According to DFT-LDA, the (100) surface plane of ordered NiGe0.5Si0.5 (Pmn2_1, orthorhombic) (10.1 Å thin film) has a calculated band gap of 0.00 eV. At the HSE level, the (110) surface plane of zinc blende InN (14.1 Å thin film) shows a calculated band gap of 0.95 eV. In the lab, bulk InN (zincblende, F-43m) shows a band gap of 0.61 eV (direct). According to GGA-PBEsol, the (001) surface plane of Pb2P2S7 (C2, monoclinic) (7.3 Å thin film) has a calculated band gap of 2.03 eV. At the HSE level, the (101) surface plane of NiS (P4_2/mmc, tetragonal) (8.5 Å thin film) shows a calculated band gap of 1.46 eV. As measured, bulk NiS (hexagonal NiAs-type, low-temperature phase, P63/mmc) has a band gap of 0.15 eV (single crystal, optical reflectivity). According to GGA-PBEsol, the (110) surface plane of tetragonal WSi2 (I4/mmm, tetragonal) (6.8 Å thin film) has a calculated band gap of 0.00 eV. Experiment gives WSi2 (hexagonal, P6222) a band gap of 0.4 eV (film, resistivity vs temperature). According to GGA-PBE, the (001) surface plane of B1 ZnO (6.4 Å thin film) has a calculated band gap of 0.80 eV. Measurements on bulk ZnO (wurtzite, P63mc) find a band gap of 3.37 eV (bulk). At the PW91 level, the (001) surface plane of altaite (PbTe) (6.4 Å thin film) shows a calculated band gap of 1.28 eV. In experiments on bulk PbTe (cubic, Fm-3m), the band gap is 0.31 eV (298 K). At the GGA-PBEsol level, Ti2HfCN2 (C2, monoclinic) (remark: doubtful: it relaxed to a cell whose proportions differ from the given one's by over 8%) shows a calculated band gap of 0.00 eV. According to HSE, ordered Ga0.6Al0.4P (R3m, rhombohedral) has a calculated band gap of 2.32 eV. At the GGA-PBE level, Pb4SnSeTe4 (Imm2, orthorhombic) shows a calculated band gap of 0.45 eV. At the HSE06@PBE level, the (11-20) surface plane of InGaAlAs3 (P3m1, trigonal) (4.2 Å thin film) shows a calculated band gap of 2.35 eV. At the GGA-PBEsol level, Nb3AlCN3 (Pmm2, orthorhombic) shows a calculated band gap of 0.00 eV. According to PW91, the (10-10) surface plane of wurtzite CdTe (P6_3mc, hexagonal) (16.1 Å thin film) has a calculated band gap of 1.09 eV. Measurements on CdTe (P63mc) find a band gap of 1.47 eV (film, UV-Vis absorption). According to GGA-PBE, the (11-20) surface of CaHfNP (R3m) (5.3 Å film) has a calculated band gap of 1.29 eV. According to DFT-LDA, Sn2SiGeO8 (Immm) has a calculated band gap of 1.47 eV. At the GGA-PBE level, In2WO6 (P42/mnm) shows a calculated band gap of 1.48 eV. According to r²SCAN, the (110) surface plane of NaCl-type CdS (5.7 Å thin film) has a calculated band gap of 0.00 eV. In experiments on bulk CdS (P63mc), the band gap is 2.58 eV (at 1.3 K). At the WC level, Zr6CN5 (C2/m, monoclinic) shows a calculated band gap of 0.00 eV. At the GW (G0W0 from PBE) level, Y2SiGeO7 (Cm, monoclinic) shows a calculated band gap of 6.68 eV. At the GGA-PBE level, the (010) surface plane of PdPt5Ge3 (Amm2, orthorhombic) (11.6 Å thin film) shows a calculated band gap of 0.00 eV. At the HSEsol level, ordered Ge0.375Si0.625 (Cm, monoclinic) shows a calculated band gap of 1.04 eV. At the HSE06@PBE level, the (100) surface plane of Na3HF2 (C2/m, monoclinic) (15.1 Å thin film) shows a calculated band gap of 4.47 eV. According to HSEsol, chalcopyrite CuGaS2 (I-42d) has a calculated band gap of 2.09 eV. As measured, it has a band gap of 2.44 eV (chalcopyrite). According to HSE06@PBE, ordered YTa0.5Nb0.5O4 (C2, monoclinic) has a calculated band gap of 5.69 eV. At the GGA-PBE level, a (11-20) film of CaAl2Si2 (roughly 8 Å in thickness, outermost Ca sites occupied by Sr) shows a calculated band gap of 0.34 eV. At the GGA-PBE level, Sn3GeTe4 (R3m) (remark: doubtful: the gap is so narrow that the bands may be crossed or inverted) shows a calculated band gap of 0.09 eV. According to GGA-PBE, tetragonal PbTiO3 has a calculated band gap of 1.92 eV. At the GGA-PBEsol level, the (010) surface plane of ordered LiTa0.5Nb0.5O3 (Amm2, orthorhombic) (13.1 Å thin film) shows a calculated band gap of 3.40 eV. According to GGA-PBEsol, a (110) film of Ni (roughly 7 Å in thickness, outermost Ni sites occupied by Fe) has a calculated band gap of 0.00 eV. At the HSE06@PBE level, a sheet of ZnPS3 (C2/m) (1 layer) shows a calculated band gap of 3.36 eV. Experiment gives bulk ZnPS3 (C2/m) a band gap of 3.4 eV. At the PBE0+D3(BJ)-ATM level, ZnTiO3 (C2/m, monoclinic) shows a calculated band gap of 4.27 eV. When ZnTiO3 (R-3) is measured, the band gap is 3.1 eV. According to WC, IrNi2CuPtAl5 (Cm) has a calculated band gap of 0.00 eV.